Computed values

Ti3W10C13 (space group P63/mmc) | DFT (r2SCAN) | atomic volume: 10.3 Å³/atom
Zr2HfCa2C3O2 (space group #139) | DFT (r2SCAN) | net magnetization: 0.00 μB/atom
ScMg2LuCs2Se6 (space group #14) | r2SCAN+rVV10 | ΔE_f: -1.76 eV atom⁻¹
Cs2ZrSnTe4 (space group P2/m), (100) surface | r2SCAN+rVV10 | E_surf: 0.30 J m-2
corundum-type Ta2Mg4O9, ion: Mn2+ | a hybrid's calculation of manganese's light (HSE06 ΔSCF on r2SCAN+U's structure, scaled to measurement) | emission energy E_em of Mn²⁺: 1.89 eV
CoNi (space group P-6m2) | DFT (r2SCAN) | ρ: 9.22 g/cc | ΔE vs. competing phases: 31 meV/atom | crystal binding energy relative to isolated atoms: 4.68 eV atom⁻¹ | DOS at E_F: 0.92 per eV per atom
LuLaTeO6 (space group #19) | DFT (r2SCAN) | average surface energy γ_avg of the Wulff particle: 1.16 J m-2 | surface area fraction of the dominant form on the equilibrium crystal shape: 29 % | ECS flatness: 1.04 | Wulff shape elongation: 1.01 | particle sphericity from the Wulff construction: 0.95 | energy of formation for a particle 5 nanometres in size: -2.619 eV atom⁻¹
YSc3O6 (space group Ia-3) | DFT (r2SCAN) | net magnetization: 0.00 μB/atom